Calculated properties

Formula & Space group & System & Functional & Remark & Result & measured \\
\hline
TiPtSSe3 & Pm & +1.5% biaxial strain in the (100) plane, other dimensions held & r2SCAN+D3(BJ) & - & average nearest-neighbor distance 2.432 angstrom; min. Ti–1NN distance 2.301 angstrom; distance from titanium to the furthest atom in its first coordination sphere 2.686 angstrom & - \\
Ga2AlBN4 & P-42m & +0.75% biaxial strain in the (001) plane & SOGGA & - & total energy per atom referenced to zero strain 1.066 meV atom⁻¹; average in-plane stress (tensile positive) 2.502 GPa & - \\
HfFe$_5$ intermetallic & F$\bar{4}$3m, No. 216 & external pressure of 5 GPa & PBEsol+SOC & - & theoretical energy band gap 0.00 eV & - \\
Zn$_4$MgS$_4$Se & R3m, No. 160 & under biaxial strain of +1% in the (0001) plane & DFT (PBEsol) & - & total energy per atom referenced to zero strain 1.729 meV atom⁻¹; average in-plane stress (tensile positive) 1.338 GPa & - \\
VIr$_5$ intermetallic & Cmmm, No. 65 & - & MACE-MPA-0 (machine-learned potential) & without LO-TO splitting & maximum zone-center phonon frequency (no LO-TO splitting) 208 1/cm & - \\
PbCaS2 & R-3m & - & DFT (PBEsol) & - & hole eff. mass (directional harmonic avg.) 0.312 m_0; Hill shear modulus 34.87 GPa; Young's modulus (Voigt–Reuss–Hill average) 87.77 GPa; elastic stiffness coefficient c$_{11}$ 101.2 GPa; elastic stiffness coefficient c$_{12}$ 31.88 GPa & - \\
Ga$_2$Zn intermetallic & C2/m, No. 12 & - & DFT (r2SCAN) & - & volume per atom 16.7 Å3/atom & - \\
zinc chromium fluoride (ZnCrF$_6$) & R$\bar{3}$, No. 148 & +2.4% strain applied along the [0001] axis & DFT (PBEsol) & - & theoretical energy band gap 0.00 eV & - \\
V$_2$Pd intermetallic & Fd$\bar{3}$m, No. 227 & - & DFT (PBEsol) & doubtful & electron-phonon coupling parameter 1.014; electron MFP at 300 K 1.405 nm & - \\
NbV3Ni8 & Immm & - & DFT (PBEsol) & doubtful: it relaxed to a cell whose proportions differ from the given one's by over 8% & bulk modulus B$_0$ 229 GPa & - \\
zinc fluorotitanate & P$\bar{1}$, No. 2 & - & hybrid DFT (HSE06) & - & theoretical energy band gap 6.67 eV & - \\
rubidium potassium cadmium phosphide (RbKCd$_2$P$_2$) & P$\bar{3}$m1, No. 164 & - & DFT (r2SCAN) & - & enthalpy of formation -0.46 eV/atom & - \\
Zr$_3$Au$_2$In intermetallic & P4/mmm, No. 123 & - & DFT (r2SCAN) & - & DOS near E$_F$ (about ±0.2 eV) 0.850 states/eV per atom; isotropically averaged Drude plasma energy 5.063 eV; ω$_p$ (basal plane) 5.359 eV; c-axis Drude plasma frequency 4.411 eV; product of resistivity and electron mean free path, averaged over directions 10.21 10⁻¹⁶ Ω m²; basal-plane resistivity scaling figure of merit (ρ$_{0λ}$) 8.791 10⁻¹⁶ Ω m² & - \\
titanium tungsten carbide (TiWC$_2$) & R3m, No. 160 & - & DFT (PBEsol) & - & volume per atom 10.1 Å3/atom & - \\
RbNa2BN2 & I4/mmm & - & rev-vdW-DF2 & without LO-TO splitting & maximum zone-center phonon frequency (no LO-TO splitting) 1631 1/cm & - \\
lithium lead nitride (LiPbN) & P6$_3$mc, No. 186 & - & DFT-LDA & - & theoretical direct gap E$_g$,dir 1.080 eV & - \\
TiAs & P-6m2 & -3% biaxial strain in the (0001) plane, other dimensions held & DFT (r2SCAN) & - & lowest optical phonon frequency at Γ (imaginary shown as negative) 274.4 1/cm & - \\
MgSnP2O8 & C2/m & - & DFT (PBEsol) & without LO-TO splitting & maximum zone-center phonon frequency (no LO-TO splitting) 1216 1/cm & - \\
indium gallium aluminum phosphide (In$_4$GaAl$_3$P$_8$) & I$\bar{4}$m2, No. 119 & - & TASK & - & effective mass of electrons 0.29 m_0 & - \\
Zn$_3$Hg$_3$SeS$_3$Te$_2$ & Cm, No. 8 & - & PET-OMat-S (machine-learned potential) & - & enthalpy of formation -0.36 eV/atom & - \\
TlMgAsCl$_6$ & P312, No. 149 & - & DFT (r2SCAN) & - & volume per atom 28.9 Å3/atom & - \\
SnSi$_3$Ge$_6$ & Cm, No. 8 & +2.25% shear deformation between [010] and [100] & DFT (PBEsol) & without LO-TO splitting & maximum zone-center phonon frequency (no LO-TO splitting) 392 1/cm & - \\
elemental silver & - & +2% strain applied along the [110] axis & HSE12s & - & DOS near E$_F$ (about ±0.2 eV) 0.235 states/eV per atom; average electron speed at the Fermi level 16.16 10⁵ m/s & - \\
zirconium tin oxide (Zr$_3$SnO) & Pm$\bar{3}$m, No. 221 & - & SCAN+rVV10 & - & DOS near E$_F$ (about ±0.2 eV) 1.332 states/eV per atom & - \\
montroydite (mercury oxide) & - & under biaxial strain of +1% in the (001) plane & PBEsol+D3(BJ) & doubtful: it relaxed to a cell whose proportions differ from the given one's by over 8% & lowest optical phonon frequency at Γ (imaginary shown as negative) 41.92 1/cm & - \\
MgZn3S4 & C2/m & - & TM & doubtful: it includes the strain energy of another functional's geometry & enthalpy of formation -0.81 eV/atom & - \\
NbMo$_2$ intermetallic & Cmcm, No. 63 & external pressure of 6 GPa & DFT (r2SCAN) & without LO-TO splitting & maximum zone-center phonon frequency (no LO-TO splitting) 275 1/cm & - \\
HgNaSbTe$_4$ & I$\bar{4}$, No. 82 & - & GAM & - & effective mass of electrons 0.29 m_0 & - \\
YRh$_2$Ga$_2$ intermetallic & Fmmm, No. 69 & - & DFT (r2SCAN) & - & unit cell dimension a 5.964 angstrom; unit cell dimension b 5.968 angstrom; length of lattice vector c 9.909 angstrom; mass per unit volume 8.177 g/cc; average nearest-neighbor distance 2.598 angstrom; mean interatomic distance between gallium and its 5 nearest neighbouring atoms 2.452 angstrom & - \\
trigonal barium silicide & P$\bar{3}$m1, No. 164 & - & PET-MAD-S 1.6 (machine-learned potential) & - & lowest optical phonon frequency at Γ (imaginary shown as negative) 135.1 1/cm & - \\
sodium rhodium oxide (NaRhO$_2$) & R3m, No. 160 & - & TASK & - & theoretical direct gap E$_g$,dir 1.958 eV & NaRhO2 (R-3m): band gap = 1.8 eV (298 K, UV-vis diffuse reflectance) \\
Pd$_2$Cd$_5$Ag intermetallic & Cmmm, No. 65 & - & AM05 & - & DOS near E$_F$ (about ±0.2 eV) 0.322 states/eV per atom & - \\